Computed values

BaCaCdGa2GeO8 in Pc | HSE06 | computed lowest direct bandgap 4.20 eV
B4Ga2TaW2 in Immm | r²SCAN | bulk modulus B 265 GPa
C3F4(001) surface in Pbcn | r2SCAN+rVV10 | ionisation energy 7.7 eV
Ni3Sb in Pm-3m | r²SCAN | V/N 13 Å³/atom; vs expt.: Ni3Sb (Pmmn): volume = 13.02 Å³/atom (diffraction)
Ba2O6UZn in Fm-3m | HSE06 | heat of formation -2.9 eV per atom
AgBa3CdF3S3 in Pmm2 | r²SCAN | bulk modulus B 55 GPa
Ba4Nb14O23 in Cmmm | r²SCAN | shear modulus 98 GPa | Young modulus 249 GPa
CsK2Sc9Te12 in P-31m | r2SCAN+rVV10 | total magnetic moment per atom 0.0 μ_B/atom